| formula | symmetry | case | method | shear modulus μ [GPa] | elastic modulus (E) [GPa] | measured |
|---|---|---|---|---|---|---|
| Ti3ZnC2 | P63/mmc | - | r2SCAN | 100 | 246 | - |
| YCr2Si2C | P4/mmm | - | r2SCAN | 105.7 | 258 | - |
| FeAu | P4/mmm | - | r2SCAN | 49 | 134 | - |
| PbZnF6 | #148 | - | r2SCAN | 23 | 54 | - |
| ordered Hg0.75Cd0.25S | #215 | - | r2SCAN+rVV10 | 14 | 38 | - |
| AgTaF6 | #148 | - | r2SCAN+rVV10 | 6 | 16 | - |
| GaOF | #62 | - | r2SCAN | 39 | 106 | - |
| TaMoN | P4/nmm | - | r2SCAN | 184 | 465 | - |
| Li2Si2O5 | #37 | - | r2SCAN+rVV10 | 52 | 130 | Young's modulus 122 GPa (polycrystal, 295 K, ultrasonic resonance); Li2Si2O5 (amorphous): shear modulus 30 GPa |
| Sc5Te4 | I4/m | no spin | r2SCAN | 19.9 | 52.3 | - |
| zinc-blende GaN | F-43m | - | r2SCAN+rVV10 | 112 | 284 | GaN (F-43m): Young's modulus 293 GPa (film, Berkovich nanoindentation); GaN (P63mc): shear modulus 118 GPa |
| AgZn2AlTe4 | #121 | - | r2SCAN | 21 | 56 | - |
| LaCu4Si3 | P4/mmm | - | r2SCAN | 59 | 152 | - |
| NH4AlF4 | #135 | - | r2SCAN+rVV10 | 37 | 93 | - |
| KNaS | Pnma | - | r2SCAN | 17 | 42 | - |
| Cu2SiSe3 | #9 | - | r2SCAN | 32 | 83 | - |
| ordered Rb0.5Li0.5Br | #63 | - | r2SCAN+rVV10 | 8 | 21 | - |
| X2-Sc2SiO5 | - | - | r2SCAN | 70 | 178 | - |
| FeSiB | Pnnm | - | r2SCAN | 101 | 248 | - |
| CdIn4Sb4S | #160 | - | r2SCAN+rVV10 | 21 | 55 | - |
| CsNaCdS2 | #119 | - | r2SCAN | 13 | 33 | - |
| α-MnB2O4 | - | - | r2SCAN+U | 102 | 257 | - |
| MgCoGa | #91 | - | r2SCAN | 66 | 163 | - |
| SnTe | #62 | - | r2SCAN+rVV10 | 16 | 39 | SnTe (Fm-3m): shear modulus 19.7 GPa (ultrasonic pulse echo), Young's modulus 51.2 GPa (ultrasonic pulse echo) |
| B2 VFe | - | - | r2SCAN | 95 | 219 | shear modulus 65.6 GPa (ultrasonic pulse-echo) |
| Tl2Ag2ThSe4 | C2/m | - | r2SCAN | 16 | 42 | - |
| Cd2Zn | Fm-3m | - | r2SCAN | 17 | 45 | - |
| Ac3CoO6 | #36 | - | r2SCAN | 38 | 102 | - |
| HfMn | #227 | - | r2SCAN | 75 | 180 | - |
| quadruple perovskite YCu3Cr4O12 | - | - | r2SCAN+U | 114 | 293 | - |
| Bi2Cu4O5 | Pnna | - | r2SCAN | 18 | 49 | - |
| Cd4ZnTe5 | R3m | - | r2SCAN+rVV10 | 15 | 40 | - |